Computed values

With r2SCAN, we obtain for orthorhombic WNbGaO₆ (Cmmm, no. 65) (treated as non-magnetic) a density of 7.49 g/cm³ and a cohesive energy of 6.17 eV/atom.
With HSE06, we obtain for monoclinic VMg₃O₄ (P2/m, no. 10) a largest atomic moment of 2.19 μB, a magnetisation of 0.00 T and a lead of parallel spins over the best other order of -181 meV per magnetic atom.
With r²SCAN+rVV10, we obtain for SbSiSe4 (P-1) a volume of 29.1 Å³ per atom.
With r2SCAN, we obtain for cubic BaZrF₆ (barium fluorozirconate) (Fm3̄m, no. 225) a net moment of 0.00 μB per atom.
Calculations on tetragonal NbO(PO₄) (niobyl phosphate) (P4̄m2, no. 115) with r2SCAN yield a theoretical band gap of 3.35 eV.
With r2SCAN, we obtain for monoclinic AuFeSi₂ (Cc, no. 9) an energy of formation of -0.13 eV per atom.
Calculations on triclinic Al₂Ge₂O₇ (P1̄, no. 2) with HSE06 yield a theoretical band gap of 5.32 eV.
Calculations on orthorhombic FeCdO₃ (Pnma, no. 62) with r2SCAN (remark: the magnetic order is undecided) yield a net moment of 0.00 μB per atom.
Calculations on orthorhombic GaBi (gallium bismide) (Pnnm, no. 58) with r²SCAN+rVV10 yield a density of 7.57 g/cm³, a cohesive energy of 2.72 eV/atom and a states at Fermi level of 0.049 per eV per atom.
Calculations on trigonal ScZn₃AgSe₅ (P3m1, no. 156) with r²SCAN+rVV10 yield an energy of formation of -0.99 eV per atom.
With HSEsol, we obtain for LiAlSiSe4 (I-4) a theoretical least direct gap of 3.80 eV, a theoretical band gap with spin-orbit coupling of 3.71 eV, a density of 3.71 g/cm³ and an energy above competing phases of 14 meV/atom.
With r2SCAN, we obtain for monoclinic Cr₅Mg₂C₃ (Pm, no. 6) a largest atomic moment of 2.26 μB, a magnetisation of 0.01 T and a size of the spin polarisation at Fermi level of 8 %.
With r2SCAN, we obtain for orthorhombic Ru₇La₃ (Pnma, no. 62) a net moment of 0.00 μB per atom.
With r2SCAN, we obtain for orthorhombic Sc₂BaO₄ (Pnma, no. 62) a volume of 13.4 Å³ per atom. Experiment gives Sc2BaO4 (C2/c) a volume of 14.01 Å³/atom (diffraction).
Calculations on monoclinic TiCrCuO₄ (Cm, no. 8) with r²SCAN+U (remark: the magnetic order is undecided) yield a net moment of 0.00 μB per atom.
Calculations on BaOsO3 (Pm-3m) with PBEsol yield an energy of formation of -1.77 eV per atom.
With r²SCAN+rVV10, we obtain for the (001) surface of Na2Cd12Se2S13 (P1) a surface energy of 0.25 J/m².
With r2SCAN, we obtain for orthorhombic Ga₅Cu₃Ba (Imm2, no. 44) an energy of formation of -0.17 eV per atom.
Calculations on monoclinic GeSi₂Te₅ (P2₁/c, no. 14) with r²SCAN+rVV10 yield a volume of 31.9 Å³ per atom.
Calculations on rhombohedral Ga₃Te₂ (R3̄m, no. 166) with r²SCAN+rVV10 yield an energy of formation of -0.31 eV per atom.
Calculations on monoclinic Sc₂Te₂S (C2/c, no. 15) with r²SCAN+rVV10 yield a volume of 26.7 Å³ per atom.
Calculations on monoclinic Fe₂Cu₂₀O₁₃ (C2, no. 5) with HSE06 yield an energy of formation of -0.64 eV per atom.
With r2SCAN, we obtain for orthorhombic AgPd₃Ge (Amm2, no. 38) a density of 10.22 g/cm³, an energy above competing phases of 35 meV/atom, a cohesive energy of 4.14 eV/atom and a states at Fermi level of 0.27 per eV per atom.
Calculations on monoclinic AlPtBiSe₄ (Pm, no. 6) with r²SCAN+rVV10 yield a density of 7.66 g/cm³, an energy above competing phases of 142 meV/atom, a cohesive energy of 3.82 eV/atom and a states at Fermi level of 0.18 per eV per atom.